Computed values

When Cu2Co3Ru (space group Pmmm, no. 47) is calculated with LDA, the net magnetic moment is 0.84 μB/atom.

When TaMnB2 (space group Amm2) (+1.5% biaxial strain in the (010) plane) is calculated with GGA-PBEsol, the net magnetic moment is 0.45 μB/atom.

When Cr3Se4 (space group C2/m, no. 12) (lattice fixed to that of Ni3Se4) is calculated with GGA-PBEsol, the net magnetic moment is 0.97 μB/atom.

When VTiCa2O6 (space group P4/mmm, no. 123) (at 3 GPa) is calculated with r²SCAN (remark: doubtful), the net magnetic moment is 0.10 μB/atom.

We ran LDA on Cu3Au-type Pt3Ni (remark: doubtful) and found that its net magnetic moment is 0.26 μB/atom.

When Mn2SbP2 (space group P63/mmc, no. 194) is calculated with vdW-DF2, the net magnetic moment is 0.84 μB/atom.

We ran PBE+rVV10L on B2 CoFe (space group Pm-3m, no. 221) and found that its net magnetic moment is 2.27 μB/atom. Measurements on it find a saturation moment per atom of 2.42 μB (magnetization).

We ran LDA on Rh3Co7 (space group P3m1) (-1% biaxial strain in the (0001) plane) and found that its net magnetic moment is 1.18 μB/atom.

When beta-CrPO4 (+3% isotropic strain within the (001) plane) is calculated with r²SCAN (remark: not the ground state), the net magnetic moment is 0.50 μB/atom.

When LiLa2RuO6 (space group P21/c) (-2.25% biaxial strain in the (010) plane) is calculated with HSE06@PBE, the net magnetic moment is 0.30 μB/atom.

When Ag3CdNiSe4 (space group P-43m) (spins alternating (111) planes) is calculated with GGA-PBE, the net magnetic moment is 0.00 μB/atom.

When VTiO4 (space group I41md, no. 109) is calculated with GGA-PBE, the net magnetic moment is 0.17 μB/atom.